First-principles data

HSE06 with spin-orbit coupling gives Sr2Nb2O7 in Fd-3m a calculated band gap of 2.23 eV. As measured, Sr2Nb2O7 (layered perovskite, Cmc21) has a band gap of 3.9 eV. DFT-r2SCAN gives Cr3FeAs4 in P2/m a calculated band gap of 0.00 eV. DFT-HSE06 predicts that rhombohedral Zn$_{5}$Se$_{4}$S in R3m, no. 160 has a calculated band gap of 2.46 eV. In experiments on ZnS0.2Se0.8 (P63mc), the band gap is 2.84 eV (nanostructure, UV-vis absorption edge). evGW0 gives hexagonal Ga$_{2}$H$_{3}$P$_{3}$O$_{9}$ in P6$_{3}$/m, no. 176 a calculated band gap of 9.56 eV. DFT-HSE06 gives skippenite (Bi$_{2}$TeSe$_{2}$) in R-3m, no. 166 a calculated band gap of 1.25 eV. When Bi2TeSe2 (alloy, R-3m) is measured, the band gap is 0.25 eV (ARPES at 10-80 K). DFT-HSE06 predicts that CaC4O4 in I41/amd has a calculated band gap of 5.41 eV. DFT-HSE06 gives Ba2Zn3As2O2 in I4/mmm a calculated band gap of 1.07 eV. r2SCAN+rVV10 gives chalcopyrite CdSiAs$_{2}$ in I-42d, no. 122 a calculated band gap of 1.15 eV. When it is measured, the band gap is 1.6 eV. DFT-HSE06 gives rhombohedral Cd$_{3}$Na$_{2}$F$_{8}$ in R-3m, no. 166 a calculated band gap of 5.71 eV. DD-r2SCANH with spin-orbit coupling gives tetragonal Al$_{3}$CuP$_{2}$Se$_{2}$ in P-4m2, no. 115 a calculated band gap of 2.05 eV. DFT-r2SCAN predicts that rhombohedral BiLa$_{3}$O$_{6}$ in R-3, no. 148 has a calculated band gap of 3.12 eV. DFT-r2SCAN gives orthorhombic SnNb$_{5}$ in Cmmm, no. 65 a calculated band gap of 0.00 eV. DD-RSH-CAM with spin-orbit coupling gives BiScO3 in C2/c a calculated band gap of 4.25 eV. DFT-r2SCAN predicts that tetragonal La$_{8}$Ge$_{5}$I in I-4, no. 82 has a calculated band gap of 0.00 eV. r2SCAN+rVV10 gives rhombohedral GaSc$_{5}$Te$_{4}$ in R-3m, no. 166 a calculated band gap of 0.00 eV. DFT-r2SCAN predicts that Y2Si in Cmcm has a calculated band gap of 0.00 eV. DFT-r2SCAN predicts that monoclinic Ni$_{3}$CoSi$_{4}$ in Pm, no. 6 has a calculated band gap of 0.00 eV. DD-r2SCANH gives pyrochlore Sc$_{2}$Si$_{2}$O$_{7}$ in Fd-3m, no. 227 a calculated band gap of 6.72 eV. DFT-r2SCAN gives orthorhombic ZnLa$_{2}$O$_{4}$ in Pnma, no. 62 a calculated band gap of 3.29 eV. DFT-r2SCAN gives tetragonal ZnMgS$_{2}$ in P-4m2, no. 115 a calculated band gap of 3.23 eV. DD-r2SCANH with spin-orbit coupling predicts that CaI2 in P-3m1 has a calculated band gap of 5.42 eV. Experimentally, CaI2 (P-3m1) has a band gap of 6.0 eV. DFT-HSE06 predicts that orthorhombic AlZnAsS in Pmn2$_{1}$, no. 31 has a calculated band gap of 2.55 eV. DFT-HSE06 gives orthorhombic AlZnAsSe in Pmn2$_{1}$, no. 31 a calculated band gap of 2.49 eV. DFT-r2SCAN predicts that calcite-type GaBO$_{3}$ in R-3c, no. 167 has a calculated band gap of 5.03 eV. DFT-r2SCAN gives orthorhombic HfRh$_{2}$Si in Cmcm, no. 63 a calculated band gap of 0.00 eV. DFT-r2SCAN gives orthorhombic Ga$_{2}$CoFe$_{5}$ in Pbam, no. 55 a calculated band gap of 0.00 eV. DD-r2SCANH with spin-orbit coupling predicts that luzonite AlGa$_{3}$As$_{4}$ in P-43m, no. 215 has a calculated band gap of 1.63 eV. Experimentally, Ga0.75Al0.25As (alloy, F-43m) has a band gap of 1.81 eV (film, 300 K, direct, reflectivity). DFT-r2SCAN predicts that Sc3CuSi2 in Pnma has a calculated band gap of 0.00 eV. DFT-HSE06 predicts that rhombohedral Ga$_{2}$SrAs$_{2}$O$_{7}$ in R32, no. 155 has a calculated band gap of 5.38 eV. DFT-r2SCAN gives cubic Fe$_{4}$MnTi in F-43m, no. 216 a calculated band gap of 0.00 eV. DFT-r2SCAN gives orthorhombic CoMoP in Pnma, no. 62 a calculated band gap of 0.00 eV. DFT-r2SCAN gives Ti2Ni3Si in P63/mmc a calculated band gap of 0.00 eV.